We ran r²SCAN linear response on MnCo3Ge2 in P-3m1 (transition: Curie) and found that its linear-response mean-field estimate of the Curie point is 1271 K, its Curie-Weiss temperature from linear response is 1041 K, its linear-response magnon bandwidth W is 618 meV and its Dsw (linear response) is 479 meV Å².
We ran r²SCAN0 on K2NiF4-type Ba2SnO4 and found that its total magnetic moment per atom is 0.0 μB/atom.
We ran hybrid DFT (HSE06) on monoclinic GaAlO3 in C2/m and found that its volume is 10 Å^3/atom.
We ran hybrid DFT (HSE06) on Sn3Se4 in Pbam (temperature: 300) and found that its 4-phonon scattering normalised by total scattering for heat-transporting modes at room temperature (phonon Boltzmann equation, HSE06 hybrid DFT) is 7.2 % and its phonon mean free path at 50% cumulative lattice thermal conductivity at room temperature (BTE, HSE06) is 13.6 nm.
When BeSiSb2 in I-42d is calculated with Boltzmann equation in r²SCAN, the fraction of the phonon thermal conductivity carried by interband tunneling at room temperature (r2SCAN BTE) is 0.17 %, the ratio of maximum to minimum directional lattice thermal conductivity at room temperature from the Boltzmann transport equation with the r2SCAN functional is 1.07, the worst-direction phonon thermal conductivity kph at room temperature (Boltzmann transport, r2SCAN) is 76.99 W m⁻¹ K⁻¹, the average frequency-normalised phonon broadening at room temperature at the r2SCAN level is 0.2 % and the r2SCAN BTE lattice thermal conductivity at room temperature, averaged over x, y and z is 80.57 W m⁻¹ K⁻¹.
When HgCdS2 in P3m1 is calculated with r²SCAN+rVV10, the computed electronic band gap is 0.6 eV.
When the (101) surface of tetragonal SiS2 in I-42d is calculated with DFT (r2SCAN), the γ_surf is 0.8 J/m2.
We ran r²SCAN, from the optical spectrum on Mg4Ir7As6 in Im-3m and found that its plasma frequency of the Drude term is 2.78 eV.
We ran HSE06, intrinsic part, bands filled at 300 K on TiAs in P63/mmc and found that its σSH (HSE06) is -394 ħ/e S/cm.
As measured, Zn2SiO4 (willemite, R-3) has a band gap of 5.4 eV. We ran DFT (r2SCAN) on Zn2SiO4-II and found that its computed electronic band gap is 3.4 eV.
We ran Boltzmann equation in r²SCAN, with Hf's mass set to 91.2 on Ba3Hf2O7 in I4/mmm (temperature: 300, grain: 20, mass of: Hf, mass: 91.2) and found that its wave-like tunneling fraction of the lattice thermal conductivity at room temperature from the Boltzmann transport equation in r2SCAN with the mass of one element altered is 9.21 %, its r2SCAN BTE 4ph share of heat-carrying phonon scattering at room temperature with mass substitution on one element is 17.0 %, its κ-weighted median phonon MFP at room temperature with mass substitution on one element (Boltzmann transport, r2SCAN meta-GGA) is 12.5 nm, its r2SCAN phonon thermal conductivity in the a direction at room temperature from Boltzmann transport theory with one element's mass artificially altered is 4.97 W m⁻¹ K⁻¹, its b-axis lattice thermal conductivity at room temperature (BTE, r2SCAN) with the atomic mass of one element changed is 4.97 W m⁻¹ K⁻¹ and its κL along c at room temperature (r2SCAN BTE, mass of one atomic species changed) is 2.63 W m⁻¹ K⁻¹.
When Sc3MgNi4 in R-3m is calculated with DFT (r2SCAN), the shear elastic modulus is 47 GPa and the Young's modulus of elasticity is 123 GPa.
When PbMg2O4 in Imma is calculated with DFT (r2SCAN), the computed electronic band gap is 1.7 eV.
We ran r²SCAN's bands with HSE06's correction to the gap (with spin-orbit coupling) on ordered Sr0.2Ca0.8O in I4/m (temperature: 300, carriers: electrons, doping: 19) and found that its computed band gap including spin-orbit coupling is 5.17 eV.
We ran DFT (r2SCAN) on Sr3Ga2O6 in I4/mmm and found that its total magnetic moment per atom is 0.0 μB/atom.
When NaTa3O8 in Ibam (temperature: 300, mass of: Na, mass: 107.9) is calculated with Boltzmann equation in r²SCAN, with Na's mass set to 107.9, the wave-like tunneling fraction of the lattice thermal conductivity at room temperature from the Boltzmann transport equation in r2SCAN with the mass of one element altered is 26.77 %, the r2SCAN BTE 4ph share of heat-carrying phonon scattering at room temperature with mass substitution on one element is 14.5 %, the κ-weighted median phonon MFP at room temperature with mass substitution on one element (Boltzmann transport, r2SCAN meta-GGA) is 3.0 nm, the r2SCAN phonon thermal conductivity in the a direction at room temperature from Boltzmann transport theory with one element's mass artificially altered is 3.55 W m⁻¹ K⁻¹, the b-axis lattice thermal conductivity at room temperature (BTE, r2SCAN) with the atomic mass of one element changed is 2.25 W m⁻¹ K⁻¹ and the κL along c at room temperature (r2SCAN BTE, mass of one atomic species changed) is 2.30 W m⁻¹ K⁻¹.
When Tl2MgSiTe4 in I-42m is calculated with AMSET without the carriers' screening of phonons (r²SCAN's bands fitted to HSE06's, with spin-orbit coupling), the μp at 900 K from AMSET is 3 cm² V⁻¹ s⁻¹, the (S²σ)_max for hole doping (AMSET, T = 900 K) is 3.8 μW/(cm K²), the S (AMSET, p = 10¹⁹ cm⁻³, T = 900 K) is 441 μV/K, the p-type zT_max at 900 K for an assumed κ_lat is 0.28, the AMSET hole mobility along the second-best axis at 900 K is 4 cm² V⁻¹ s⁻¹ and the polar optical phonon scattering rate of holes in the pure crystal at 900 K is 595.9 per ps.
When Y4MnSe7 in Cm is calculated with DFT (r2SCAN), the bulk modulus B0 is 66 GPa.
When MgGaAlSe4 in I-4 is calculated with Boltzmann equation in r²SCAN+rVV10, the fraction of the phonon thermal conductivity carried by interband tunneling at room temperature (r2SCAN BTE) is 1.00 %, the ratio of maximum to minimum directional lattice thermal conductivity at room temperature from the Boltzmann transport equation with the r2SCAN functional is 1.39, the worst-direction phonon thermal conductivity kph at room temperature (Boltzmann transport, r2SCAN) is 6.75 W m⁻¹ K⁻¹, the average phonon linewidth-to-frequency ratio at room temperature from the Boltzmann transport equation with r2SCAN is 0.80 % and the isotropically averaged lattice contribution to the thermal conductivity at room temperature (vdW-corrected r2SCAN) is 7.62 W m⁻¹ K⁻¹.
When a Sc2GaS(010) slab in Cmcm is calculated with r²SCAN+rVV10, the γ_surf is 0.9 J/m2.
When Mo3Al2C in P4132 is calculated with DFT (r2SCAN), the total magnetic moment per atom is 0.0 μB/atom.
When La3BiTe2 in P-3m1 is calculated with DFT (r2SCAN), the a* − b* is 6.2.
We ran r²SCAN+rVV10 on ordered Mg0.25Zn0.75Se in I-42m and found that its computed electronic band gap is 2.2 eV.
When Hf3Zn3N in Fd-3m is calculated with DFT (r2SCAN), the total magnetic moment per atom is 0.0 μB/atom.
When Tl2TeI6 in P21/c is calculated with r²SCAN+rVV10, the mass density is 5.98 g/cc, the formation energy with respect to competing phases is -31 meV per atom and the cohesive energy of the solid is 2.20 eV per atom.
As measured, Cd2GeO4 (Pnma) has a volume of 13.54 Å³/atom (diffraction). We ran DFT (r2SCAN) on olivine Cd2GeO4 and found that its volume is 14 Å^3/atom.
When a SrRhCd2(010) slab in Cmcm is calculated with DFT (r2SCAN), the workfunction is 2.4 eV.
When TlCuHfS3 in Cmcm is calculated with r²SCAN+rVV10, the formation energy is -1.2 eV per atom.
Measurements on SnTe (rock salt) find a band gap of 0.18 eV (300 K, direct). We ran hybrid DFT (HSE06) on SnTe in Pnma and found that its computed electronic band gap is 0.5 eV.
When Sr2ScSbO6 in P21/c is calculated with Boltzmann equation in the hybrid HSE06, the HSE06 BTE fraction of phonon thermal conductivity arising from intermode tunneling at room temperature is 13.69 %, the κL,max/κL,min (HSE06, 300 K) is 1.09, the lowest principal lattice thermal conductivity κ_lat at room temperature with the HSE06 hybrid functional is 3.51 W m⁻¹ K⁻¹, the average frequency-normalised phonon broadening at room temperature at the HSE06 level is 2.5 % and the average lattice thermal conductivity at room temperature from the Boltzmann transport equation (HSE06) is 3.63 W m⁻¹ K⁻¹.
When Cd2Sn3O8 in C2/m (wavelength: 300, thickness: 2000, diameter: 80, bias: 5, gap: HSE06, bands: semilocal) is calculated with HSE06, with r²SCAN's spin-orbit correction, the computed energy gap of the photodiode's absorbing layer is 2.91 eV.
When Sr2Cu2ZrS5 in C2/m is calculated with r²SCAN with independent particles and HSE06's gap, at long wavelengths, the zero-frequency birefringence at the independent-particle level is 0.325 and the long-wavelength refractive index (IPA) is 2.75.